Simulation summary

## Al₃As₂P (P3m1, trigonal)
SCAN results
remark: doubtful: it includes the strain energy of another functional's geometry
E_form: -0.65 eV/atom

## fcc titanium(001) surface, 12.3 Å thick layer
DFT (PBE) results
mean distance to the closest neighbouring atom: 2.824 angstrom
slab thickness between the outermost nuclei: 10.06 angstrom
shortest interatomic distance: 2.785 angstrom

## C49 hafnium disilicide (Cmcm, orthorhombic), neutral C interstitial, Hf-rich limit, 30-atom supercell
PET-MAD-S 1.6 (machine-learned potential) results
E_form: 2.17 eV

## cesium lithium silver chloride (Cs₂LiAgCl₄) (P4mm, tetragonal)
SevenNet-0 (machine-learned potential) results
E_form: -1.64 eV/atom

## ordered In₀.₅Ga₀.₅AlO₃ (R3, rhombohedral), neutral Ga on the In site, cell size N_atoms = 40
DFT (PBEsol) results
mean radial displacement of the defect's first coordination shell (positive outward): -0.109 angstrom
maximum atomic displacement in the host lattice: 0.156 angstrom

## Cd₃SSe₂ (Cmc2₁, orthorhombic)
HSE06@PBE results
calculated bandgap energy: 1.60 eV

## ordered ZrSn₀.₅Ge₀.₅O₄ (I-42m, tetragonal)
DFT (r2SCAN) results
remark: doubtful: it includes the strain energy of another functional's geometry
E_form: -2.74 eV/atom

## diamond-cubic germanium(001) surface, 4.3 Å thick hydrogen-passivated film
PBE+D3(BJ) results
electron affinity χ: 3.24 eV

## CNTi₂(110) surface (P4/mmm, tetragonal), 8.6 Å thick layer
PW91 results
average DOS within approximately ±0.2 eV of the Fermi level: 0.253 states/eV per atom

## Ta2VC3 (Immm), (001) surface, 14.0 Å film
DFT (PBE) results
mean distance to the closest neighbouring atom: 2.135 angstrom
slab thickness between the outermost nuclei: 12.35 angstrom
shortest interatomic distance: 2.067 angstrom

## Mn2PdNi (P4/mmm), (110) surface, 6.1 Å film
vdW-DF-C09 results
average DOS within approximately ±0.2 eV of the Fermi level: 0.628 states/eV per atom
degree of spin polarisation around E_F: -23.58 %
max. atomic spin moment m_s: 3.958 Bohr magnetons

## platinum digermanide (PtGe₂) (Pnnm, orthorhombic), (010) surface, 9.3 Å thick layer
DFT (PBEsol) results
average DOS within approximately ±0.2 eV of the Fermi level: 0.607 states/eV per atom

## La-Cu-Al compound LaCuAl₃ (I4mm, tetragonal), (100) surface, 4.3 Å thick layer
DFT (PBEsol) results
average DOS within approximately ±0.2 eV of the Fermi level: 0.706 states/eV per atom

## Co2FeAl (P4/mmm)
rVV10 results
calculated bandgap energy: 0.00 eV

## ordered ZnS₀.₅Se₀.₅(010) surface (Pmc2₁, orthorhombic), 20.5 Å thick layer
SevenNet-0 (machine-learned potential) results
surface energy γ: 0.33 J/m2

## β-trilithium vanadate
hybrid DFT (HSE06) results
calculated max. energy gap near E_F: 5.532 eV
calculated HOMO-LUMO gap: 5.532 eV
measured: optical gap 3.87 eV (single crystal, UV-visible transmission edge)